At the LDA level, KMnSe$_{2}$ (No. 119) shows an electronic density of states near the Fermi level (within about 0.2 eV) of 0.390 states/eV per atom, an average electron speed at the Fermi level of 3.540 10⁵ m/s, a spin polarisation of the electronic states near the Fermi level of 99.99 % and a largest local magnetic moment (spin contribution) of 4.015 μB.

At the HSE level, Cs2AuI (Fm-3m) shows a computed bandgap of 3.49 eV.

At the r2SCAN+rVV10 level, MnRuNiAl (F-43m) (+2.25% uniaxial strain along [001]) shows a total magnetic moment per atom of 1.02 μ_B/atom.

At the GGA-PBEsol level, ZrTi$_{2}$AlB (No. 123) shows a lowest Γ-point phonon frequency excluding acoustic modes (imaginary reported as negative) of 172.1 cm⁻¹.

According to GGA-PBEsol, Cd$_{3}$In$_{2}$GaP$_{3}$Se$_{3}$ (No. 8) (biaxially strained by +1.6% in the (010) plane) has a computed bandgap of 0.35 eV.

At the r²SCAN level, Zn$_{4}$Se$_{2}$STe (No. 8) shows a mean atomic volume of 23.3 Å³/atom.

At the GGA-PBEsol level, Pt2AgCu5 (P4/mmm) shows a formation enthalpy of -0.07 eV atom⁻¹.

According to HSE, Mg$_{2}$Pb$_{4}$Se$_{5}$Te (No. 156) has an effective mass of electrons of 0.47 mₑ.

According to PET-MAD-S 1.6 (machine-learned potential), Mg$_{3}$BN$_{3}$ (magnesium boron nitride) (No. 123) has a lowest Γ-point phonon frequency excluding acoustic modes (imaginary reported as negative) of 157.4 cm⁻¹, a κ$_{l}$,avg (300 K) of 16.88 W/m-K, a lattice thermal conductivity κ$_{⊥}$ (normal to c) at room temperature of 19.40 W/m-K, a lattice thermal conductivity κ$_{L}$ along c at room temperature of 11.84 W/m-K and an average lattice thermal conductivity of the isotopically pure crystal at room temperature of 17.56 W/m-K.

At the SevenNet-0 (machine-learned potential) level, Al$_{4}$TiO$_{8}$ (No. 12) shows a modulus of rigidity (Hill average) of 81.98 GPa, an E$_{VRH}$ of 210.7 GPa, a maximum zone-centre vibrational frequency of the computational cell of 808.2 cm⁻¹, a Poisson's ratio from the Hill-averaged bulk and shear moduli of 0.285, a polycrystalline longitudinal sound velocity of 8.887 km/s and a transverse elastic wave velocity in the polycrystal of 4.871 km/s.

At the r²SCAN level, CuSiP$_{2}$ (No. 122) shows an electronic density of states near the Fermi level (within about 0.2 eV) of 0.542 states/eV per atom.

In the lab, Pb0.5Sr0.5TiO3 (alloy) shows an optical gap of 3.55 eV (film). According to LC-ωPBE, SrPbTi2O6 (Pmm2) has a computed bandgap of 8.41 eV.

At the r²SCAN level, ZrInGa2 (I-4m2) (on the lattice of ZrInAl2) shows an average nearest-neighbor distance ⟨d$_{NN}$⟩ of 2.852 Å and a mean distance between the gallium site and the 12 closest atoms of 3.007 Å.

According to TASK, SrSn$_{2}$Se$_{3}$ (No. 164) has an effective mass of electrons of 0.24 mₑ.

According to LDA, Ge$_{2}$NiF$_{6}$ (No. 147) has a computed bandgap of 0.79 eV.

At the HSE level, ZnRh$_{2}$In (No. 225) (remark: doubtful) shows an average electron speed at the Fermi level of 8.576 10⁵ m/s.

According to GGA-PBEsol, Ca3ZnO4 (Pm) has an effective mass of electrons of 0.37 mₑ.

At the r²SCAN level, MgZn$_{4}$S$_{5}$ (No. 82) shows a mean atomic volume of 20.2 Å³/atom.

At the GGA-PBEsol level, NbMoSi4 (C2/m) (at 6 GPa) shows a lowest Γ-point phonon frequency excluding acoustic modes (imaginary reported as negative) of 203.3 cm⁻¹.

At the HISS level, Nb$_{3}$TaMo$_{4}$ (No. 123) shows an electronic density of states near the Fermi level (within about 0.2 eV) of 0.560 states/eV per atom.

When unstrained SnO2 (P42/mnm) is measured, the volume is 11.92 Å³/atom (diffraction). At the PBEsol+D3(BJ)-ATM+SOC level, cassiterite (stannic oxide) (biaxially strained by -0.75% in the (100) plane) shows a mean atomic volume of 12.0 Å³/atom.

According to GGA-PBEsol, In3AlSbN3 (Pmm2) has a formation enthalpy of 0.03 eV atom⁻¹.

According to r²SCAN, AlNbO$_{4}$ (aluminium niobate) (No. 30) (+2.4% [100] uniaxial strain, lateral dimensions fixed) has a total energy per atom referenced to zero strain of 7.138 meV per atom and a σ$_{uniaxial}$ (tensile > 0) of 9.308 GPa.

According to GGA-PBEsol, TlSbCl6 (C2/m) has a transverse elastic wave velocity in the polycrystal of 0.934 km/s and an elastic-constant Debye temperature T$_{D}$ of 98.52 K.

In the lab, SnI2 (layered 2H-PbI2 type (1T) monolayer, P-3m1) shows a band gap of 2.9 eV (monolayer, film, scanning tunnelling spectroscopy). At the DD-RSH-CAM level, SnI$_{2}$ (tin diiodide) (No. 156) (under +3.38% shear between [0001] and [1$\bar{1}$00]) shows a computed minimum direct band gap of 2.619 eV.

At the GGA-PBEsol level, Ru2Rh4In5Ga (I4mm) shows a mean atomic volume of 15.7 Å³/atom.

At the rev-vdW-DF2 level, Hf$_{3}$TaRh$_{2}$ (No. 123) shows a formation enthalpy of -0.59 eV atom⁻¹.

According to r²SCAN, SrHg2Al2 (I4/mmm) has a lowest Γ-point phonon frequency excluding acoustic modes (imaginary reported as negative) of 51.17 cm⁻¹.

When unstrained ZnTe (F-43m) is measured, the highest zone-centre phonon is 176.8 cm⁻¹ (inelastic neutron scattering at room temperature). According to r²SCAN, wurtzite zinc telluride (No. 186) (+2.4% (10$\bar{1}$0) biaxial strain, out-of-plane dimension fixed) (remark: without LO-TO splitting) has a top zone-centre optical mode of 166 cm⁻¹.

At the PET-MAD-S 1.6 (machine-learned potential) level, Fr$_{2}$NaGaCl$_{6}$ (No. 225) shows a formation enthalpy of -1.93 eV atom⁻¹.

At the vdW-DF-cx level, RhSn2 (Fm-3m) shows an electronic density of states near the Fermi level (within about 0.2 eV) of 0.393 states/eV per atom and an average electron speed at the Fermi level of 8.345 10⁵ m/s.

According to PBEsol+DMFT, W$_{2}$Nb (No. 63) has a largest lasting magnetic moment of any d shell in the paramagnetic regime of 0.054 μB, a max. instantaneous d moment of 1.704 μB and an effective mass enhancement of 1.026.